{"compound": "Bi₃Sn₃Zr₁₀", "space_group": "P6̄2m", "method": "r2SCAN+rVV10", "spectral width of the hyperbolic region [eV]": 0.00, "C*ab": 6, "L*": 76, "redness (a*)": -3, "b* (yellowness/blueness)": 5, "lowest of the three principal plasma energies [eV]": 1.33}
{"compound": "AgCdTe₃Tl", "space_group": "Cm", "method": "r2SCAN+rVV10", "bulk modulus [GPa]": 41}
{"compound": "antiperovskite BPbSc₃", "method": "r2SCAN meta-GGA", "average volume per atom [Å3/atom]": 20.4, "expt.": "volume = 19.75 Å³/atom (diffraction)"}
{"compound": "AlNa₅O₄", "space_group": "Pbca", "method": "r2SCAN0", "remark": "without LO-TO splitting", "top zone-centre optical mode [cm⁻¹]": 805}
{"compound": "Ge₄Pd₄Pr₃", "space_group": "Immm", "method": "r2SCAN meta-GGA", "density [g/cc]": 8.24, "energy relative to the most stable decomposition products [meV atom⁻¹]": -2, "N(EF) [per eV per atom]": 0.60}
{"compound": "CuMgV2O7", "space_group": "P2/c", "method": "r2SCAN+U", "formation energy [eV atom⁻¹]": -2.23}
{"compound": "AsAuS", "space_group": "Pca2₁", "method": "r2SCAN+rVV10", "bulk modulus [GPa]": 47}
{"compound": "InS₃Sc", "space_group": "Cmc2₁", "method": "Boltzmann equation in r2SCAN+rVV10", "off-diagonal fraction κOD/κL at 300 K (BTE, r2SCAN) [%]": 2.00, "max-to-min anisotropy ratio of the phonon thermal conductivity at 300 K from r²SCAN BTE calculations": 5.82, "κ_lat along the lowest-conductivity axis (T = 300 K, BTE, r²SCAN) [W/mK]": 1.40, "⟨Γ/ω⟩ (phonon BTE, r2SCAN, 300 K) [%]": 1.80, "average κ_lat (r2SCAN+vdW, 300 K) [W/mK]": 5.16}